Calculated properties

| Compound | Space group | Case | Method | Remark | Result | experiment |
|---|---|---|---|---|---|---|
| ScAuGe | #216 | - | HSE | - | theoretical band gap 0.53 eV | - |
| chalcopyrite AgAlTe2 | - | biaxially strained by +1.6% in the (110) plane, cell otherwise fixed | AM05 | - | theoretical band gap 1.01 eV | unstrained AgAlTe2 (I-42d): band gap 2.3 eV |
| WSeTe | #12 | - | r2SCAN+D3(BJ) | - | lowest optical phonon at the zone centre (negative if imaginary) 103.9 cm⁻¹ | - |
| Ag | #225 | ε_[110] = +1%, uniaxial | GGA-PBEsol | - | electron-phonon coupling constant λ 0.125; electrons' mean free path at 300 K 52.43 nm | unstrained Ag (Fm-3m): electron–phonon coupling constant 0.11 (tunnelling) |
| Li2BeSiSe4 | #82 | - | TM | - | electron effective mass 0.41 electron masses | - |
| CuHg2GaTe4 | #8 | - | HISS | - | theoretical band gap 0.52 eV | - |
| Rb2KPdCl4F2 | #12 | - | PET-MAD-S 1.6 (machine-learned potential) | doubtful: the cell and its end members may not have kept one structure | energy of mixing from Rb2KPdF6 and Rb2KPdCl6 in the I4/m structure -4.737 meV/atom | - |
| SrMoO4 | #166 | using the SrUO4 cell parameters | r²SCAN | - | mean distance to the nearest neighbour 2.113 Å; mean distance from the Mo site to its 2 nearest neighbours 1.853 Å | - |
| BaCu2HfS4 | I222 | +2.4% uniaxial strain along [100] | HSE | - | theoretical band gap 2.29 eV | - |
| BaSnF6 | Fm-3m | -0.8% biaxial strain in the (001) plane | HSE | without LO-TO splitting | highest zone-center phonon 613 cm⁻¹ | - |
| KLiNb2O6 | #146 | - | r²SCAN | - | volume 12.5 Å³ per atom | - |
| MgCd4Se5 | R3m | -1.2% biaxial strain in the (0001) plane | r²SCAN | - | lowest optical phonon at the zone centre (negative if imaginary) 24.12 cm⁻¹ | - |
| Y3H3I2ClBr3 | #8 | - | HSE06+D3(BJ) | doubtful | electron effective mass 0.89 electron masses | - |
| LaZrCo2Ga2 | #164 | - | HSE | - | formation energy -0.32 eV per atom | - |
| Pt5Al | #65 | - | r²SCAN | - | theoretical band gap 0.00 eV | - |
| GaAlB3N5 | #160 | (0001)-plane biaxial strain: +1.5% | r2SCAN+D4 | - | lowest optical phonon at the zone centre (negative if imaginary) 132.3 cm⁻¹; mean electronic relative permittivity 4.815; long-wavelength refractive index (mean over directions) 2.194; birefringence (extraordinary less ordinary index) -0.034 | - |
| Ta2AgPt5 | #123 | - | r2SCAN+rVV10+SOC | - | theoretical band gap 0.00 eV | - |
| LiSrP | P63/mmc | - | LDA | - | volume 20.9 Å³ per atom | - |
| Cd2GeSiN4 | #82 | using the Zn2GeSiN4 cell parameters | r2SCAN+D3(BJ)-ATM | - | static dielectric constant 8.6 | - |
| RbAgTe | P4/nmm | - | TPSSh | - | theoretical band gap 1.53 eV | - |
| K2ZrClI3Br2 | #8 | - | GGA-PBEsol | - | formation energy -1.61 eV per atom | - |
| WRh3 | #194 | - | rev-vdW-DF2 | - | theoretical band gap 0.00 eV | - |
| La2Fe2O3S2 | #139 | - | WC | doubtful: it includes the strain energy of another functional's geometry | formation energy -2.15 eV per atom | - |
| Ba2CdGa2O6 | #12 | - | HISS | - | electron effective mass 0.38 electron masses | - |